In experiments on PdGe (Pnma), the Debye temperature is 299 K (orthorhombic MnP-type, ceramic, calorimetric, low-temperature specific heat fit below 6 K). Calculations on orthorhombic PdGe with PET-OMAD-S (machine-learned potential) yield a G_Hill of 45.67 GPa, an E_VRH of 123.1 GPa, a Poisson's ratio (Hill) of 0.348, a longitudinal sound velocity vl (polycrystalline) of 4.568 km/s, a transverse sound velocity vt of the polycrystalline aggregate of 2.204 km/s and a Debye temperature from elastic constants of 293.8 K.
With r2SCAN+rVV10, we obtain for C7H3ClN2O2 (P-1, no. 2) (under biaxial strain of +0.75% in the (001) plane) a me* of 7.32 m₀.
Calculations on Al2PAs (P-3m1, no. 164) with PBEsol+D3(BJ) yield a calculated Eg of 0.00 eV.
With DFT-PBEsol, we obtain for HfZr3Co4Pt4In4 (P-43m) (remark: without LO-TO splitting) a highest optical phonon frequency at Γ of 206 cm-1.
Measurements on unstrained ZrFe2 (cubic Laves, Fd-3m) find a saturation moment per atom of 1.04 μB (polycrystal, 4.2 K, saturation magnetization). Calculations on C15 ZrFe2 (Fd-3m) (-1.5% biaxial strain in the (001) plane) with DFT (LDA) yield a total magnetic moment per atom of 0.92 μ_B/atom.
Calculations on MnFeCo6 (Pmmm, no. 47) with DFT-HSE06 yield a total magnetic moment per atom of 2.19 μ_B/atom.
Calculations on bromoform (CHBr3) (P63, no. 173) (at a pressure of 8 GPa) with r2SCAN+D3(BJ) yield a me* of 0.68 m₀.
Calculations on Ti2Br5Cl (Amm2, no. 38) (constrained to the Zr2Br5Cl lattice) with DFT-r2SCAN yield a total magnetic moment per atom of 0.25 μ_B/atom.
Calculations on Mo4W5 (C2/m, no. 12) with DFT-r2SCAN yield a density of 15.16 g/cm³, a mean NN distance of 2.738 Å, an a-axis lattice constant of 9.491 Å, a b of 4.479 Å, a lattice parameter c of 8.218 Å and a conventional unit-cell parameter β of 125.2 degrees.
In experiments on unstrained La2NiO4 (P42/ncm), the ordered moment is 1.7 μB (for Ni, roughly). Calculations on K2NiF4-type La2NiO4 (+4.5% strain along [001], no Poisson relaxation) with DFT-HSE06 (remark: not the ground state) yield a maximum site-projected spin moment of 1.726 Bohr magnetons.
Calculations on CHN (I4mm, no. 107) (at a pressure of 2 GPa) with r2SCAN+D3(BJ) yield an atomic volume of 10.7 Å3/atom.
Calculations on Co4In3Sn2Sb (P3m1, no. 156) with PET-OMat-S (machine-learned potential) (remark: without LO-TO splitting) yield a highest optical phonon frequency at Γ of 214 cm-1.
With SevenNet-l3i5 (machine-learned potential), we obtain for VNi2Si (P21/m) an incompressibility of 173 GPa.
Calculations on Cd5Zn2Se2Te5 (R3m, no. 160) (+0.8% uniaxial strain parallel to [0001]) with SevenNet-0 (machine-learned potential) yield an atomic volume of 32.5 Å3/atom.
With r2SCAN+D3(BJ), we obtain for HfSnSe4 (P-3m1, no. 164) (under biaxial strain of -1% in the (0001) plane) a strain component in the direction normal to (0001) of 0.578 %.
Calculations on IrPt (Pm-3m) with MS-B86bl yield an atomic volume of 14.8 Å3/atom.